Formula  Symmetry  expt.  Functional  Volume [Å³/atom]
Ca2AcUO6  No. 146  -  r2SCAN+U  16
CsPaSe2Cl  No. 11  -  r2SCAN+rVV10  36
Sc2O  No. 164  -  r2SCAN  15
Ca3Ag2Zn9  Immm  -  r2SCAN  19
CeBr3Cl  No. 74  -  r2SCAN+rVV10  33
ordered YZnGe0.5Si0.5  No. 59  -  r2SCAN  20
PbOs(PO4)2  No. 12  -  r2SCAN  13
RbBiBr4  C2/c  -  r2SCAN+rVV10  39
Ca3In2As4  No. 15  -  r2SCAN+rVV10  27
HfNb3  No. 63  -  r2SCAN  19
Sr2Bi3  No. 52  volume 35.03 Å³/atom (diffraction)  r2SCAN+rVV10  35
Ni3PtO  Pm-3m  -  r2SCAN  11
TiSbPoO6  P312  -  r2SCAN  13
Cu2ZnO4  No. 2  -  r2SCAN  10
YCuMg30O32  No. 123  -  r2SCAN  10
RaErAgTe3  No. 63  -  r2SCAN+rVV10  33